First-principles data

hybrid DFT (HSE06) gives Sn₅Si₇ in P3m1 a calculated band-gap energy of 0.35 eV.
DFT-PBEsol predicts that KInHf2O6 in P4/mmm (remark: doubtful: the gap is so narrow that the bands may be crossed or inverted) has a calculated band-gap energy of 0.10 eV.
DFT (LDA) predicts that MnAgAl₂ in P4/mmm (lattice parameters set to MnNiAl₂ values) has a calculated band-gap energy of 0.00 eV.
RPBE gives ordered Mg₀.₅Zn₀.₅O in P3m1 a calculated band-gap energy of 1.90 eV. Experiment gives Mg0.5Zn0.5O (alloy) a band gap of 4.5 eV (film).
DFT-PBE gives Na₃PS₂Se₂ in Fmm2 a calculated band-gap energy of 1.60 eV.
DFT-PBEsol predicts that NaLiTe in Pnma has a calculated band-gap energy of 2.34 eV.
WC gives WFeZn2 in P4/mmm (on the lattice of CrFeZn2) a calculated band-gap energy of 0.00 eV.
RPBE predicts that GeTiO3 in Pm-3m has a calculated band-gap energy of 1.96 eV.
DFT (r2SCAN) gives ordered Cd₀.₅Hg₀.₅Te in P4̄m2 (under biaxial strain of +2% in the (100) plane, other dimensions fixed) a calculated band-gap energy of 0.18 eV.
HSEsol predicts that theta-Al₂O₃ in C2/m has a calculated band-gap energy of 6.18 eV. When it is measured, the band gap is 7.4 eV (θ).
HSE06@PBE predicts that W4SSe7 in Pm has a calculated band-gap energy of 1.24 eV.
DFT-PBE gives Ru₂Cu₅Al₅ in R3 (+1% equibiaxial strain in (0001)) a calculated band-gap energy of 0.00 eV.
HSE06@PBE gives ordered Cd₀.₅Zn₀.₅In₂O₄ in F4̄3m (+1.5% uniaxial strain parallel to [001]) a calculated band-gap energy of 2.54 eV.
DFT (LDA) predicts that AgAlTe₂ in I4̄2d (+1.5% uniaxial strain parallel to [100]) has a calculated band-gap energy of 1.08 eV. In experiments on unstrained AgAlTe2 (I-42d), the band gap is 2.27 eV (300 K, room-temperature measurement quoted from Tell et al.).
HSEsol gives Hf3GeO8 in Amm2 a calculated band-gap energy of 3.74 eV.
vdW-DF-C09 predicts that Fe₄Ni in I4/mmm has a calculated band-gap energy of 0.00 eV.
RPBE gives Nb₄C₃Hf in P6₃/mmc (under biaxial strain of +3% in the (0001) plane, other dimensions fixed) a calculated band-gap energy of 0.00 eV.
revPBE predicts that ordered Sc₀.₆Al₀.₄N in I4/mmm has a calculated band-gap energy of 0.34 eV.
HSE06@PBE predicts that Al2SeS in P-6m2 (on the lattice of Ga2SeS) has a calculated band-gap energy of 1.77 eV.
MS2 gives SbBa₃N in P6₃/mmc (lattice parameters set to LiBa₃N values) a calculated band-gap energy of 0.92 eV.
PBE+D3(BJ) gives ordered TiMoS₁.₅Se₂.₅ in P3m1 (lattice parameters set to W₂Mo₂S₃Se₅ values) a calculated band-gap energy of 0.00 eV.
hybrid DFT (HSE06) predicts that Rb₄PtPdF₁₂ in R3̄m (-2.4% equibiaxial strain in (0001)) has a calculated band-gap energy of 3.56 eV.
DFT-PBEsol predicts that Sc₂InGa₃N₆ in Pm (-0.75% equibiaxial strain in (010)) has a calculated band-gap energy of 0.43 eV.
PBE0 predicts that cubic Rb₂Se has a calculated band-gap energy of 3.45 eV.
DFT (r2SCAN) gives LiAgCl2 in R-3m a calculated band-gap energy of 3.13 eV.
DFT-PBEsol gives ordered GaSb₀.₇₅P₀.₂₅ in P4̄3m (+1% equibiaxial strain in (001)) a calculated band-gap energy of 0.00 eV.
HSE06@PBE predicts that PbZnSSe in P3m1 has a calculated band-gap energy of 0.80 eV.
HSE06@PBE gives LiAlTe₂ in R3̄m a calculated band-gap energy of 0.64 eV.
AM05 predicts that ordered Hg₀.₅Zn₀.₅Se in P3m1 (-1.6% equibiaxial strain in (101̄0)) has a calculated band-gap energy of 0.00 eV.
PBE0@PBE gives Zn3Sb2O8 in P21/c a calculated band-gap energy of 3.51 eV.
HSE06@PBE gives In3GaSe4 in P3m1 (+1% biaxial strain in the (0001) plane, other dimensions held) a calculated band-gap energy of 0.73 eV.
PBE0@PBE predicts that Cs₃BrI₂ in C2/m (pressurized to 3 GPa) has a calculated band-gap energy of 5.57 eV.